DFT results

When cubic BIr6Sc2 (Fm-3m) is calculated with r2SCAN, the volume per atom is 14.3 A^3/atom.

When orthorhombic AgPbPt (Cmcm) is calculated with r2SCAN, the volume per atom is 20.1 A^3/atom.

We ran r2SCAN on orthorhombic Ce2Ge5Pt3 (Ibam) and found that its volume per atom is 19.3 A^3/atom.

We ran r2SCAN on triclinic gadolinium borate (P-1) and found that its volume per atom is 11.6 A^3/atom. In experiments on GdBO3 (P63/mmc), the volume is 12.60 Å³/atom (diffraction).

We ran r2SCANh on YbHf3O7 (Cmcm) and found that its volume per atom is 12.4 A^3/atom.

When orthorhombic Ba2Sb2Sr (Pnma) is calculated with r2SCAN+rVV10, the volume per atom is 41.4 A^3/atom.

When orthorhombic iodine monobromide (Cmcm) is calculated with rev-vdW-DF2, the volume per atom is 36.4 A^3/atom.

When rhombohedral Bi2Cu3S5 (R-3m) is calculated with r2SCAN, the volume per atom is 21.3 A^3/atom.

When SrLaTcN4 (P21) is calculated with r2SCAN+rVV10, the volume per atom is 17.1 A^3/atom.

When orthorhombic Cs2HfNa2Te4 (C222) is calculated with r2SCAN+rVV10, the volume per atom is 42.5 A^3/atom.

When orthorhombic Ga2Na (Imma) is calculated with r2SCAN, the volume per atom is 20.3 A^3/atom.

When B2 HgLa is calculated with PBE, the volume per atom is 30.0 A^3/atom. Experiment gives it a volume of 28.25 Å³/atom (diffraction).

We ran r2SCAN on orthorhombic BiF7Zr (Cmcm) and found that its volume per atom is 18.8 A^3/atom.

We ran HSEsol on monoclinic AlBS3 (C2/c) and found that its volume per atom is 15.1 A^3/atom.

We ran r2SCAN on monoclinic Li4O4Pd (Pc) and found that its volume per atom is 8.9 A^3/atom.

We ran r2SCAN+D4 on trigonal Cl9PS (P3) and found that its volume per atom is 37.5 A^3/atom.

When monoclinic CsHO3Si (Cc) is calculated with r2SCAN+rVV10, the volume per atom is 15.0 A^3/atom.

We ran HSE06 on rhombohedral Cl6LaRb3 (R-3c) and found that its volume per atom is 38.7 A^3/atom.

We ran PBE on tetragonal GdIr4Sn2 (I4/mcm) and found that its volume per atom is 19.6 A^3/atom.

We ran r2SCAN on tetragonal Ni5O6 (P4/mmm) and found that its volume per atom is 9.3 A^3/atom.

We ran r2SCAN+rVV10 on orthorhombic Si3Ta2Te (Cmcm) and found that its volume per atom is 17.9 A^3/atom.

We ran r2SCAN on monoclinic Cr7Cs2S8 (C2/m) and found that its volume per atom is 25.6 A^3/atom.

We ran r2SCAN+D4 on tetragonal tungsten oxytetrachloride (I4) and found that its volume per atom is 23.8 A^3/atom. In experiments on WOCl4 (I4), the volume is 23.94 Å³/atom (diffraction).

When tetragonal C4N4NdTl (P4/nbm) is calculated with r2SCAN, the volume per atom is 17.5 A^3/atom.

When Ta2S3 (P-31m) is calculated with r2SCAN+rVV10, the volume per atom is 17.5 A^3/atom.

When Co3FeO4(OH)4 (Cm) is calculated with r2SCAN, the volume per atom is 7.2 A^3/atom.

We ran r2SCAN+U on NiAuF5 (P4/mmm) and found that its volume per atom is 17.0 A^3/atom.

When hexagonal Mn3Te4Tl (P63/mmc) is calculated with r2SCAN, the volume per atom is 26.9 A^3/atom.

We ran r2SCAN on monoclinic BBeLiN2 (P2/m) and found that its volume per atom is 7.2 A^3/atom.

When rhombohedral ordered Mg0.4Cd0.6Te (R3m) is calculated with r2SCAN, the volume per atom is 34.7 A^3/atom.

When NaPtZn2 (Fm-3m) is calculated with r2SCAN, the volume per atom is 15.3 A^3/atom.

When cubic AlCaCsF6 (F-43m) is calculated with r2SCAN, the volume per atom is 15.9 A^3/atom.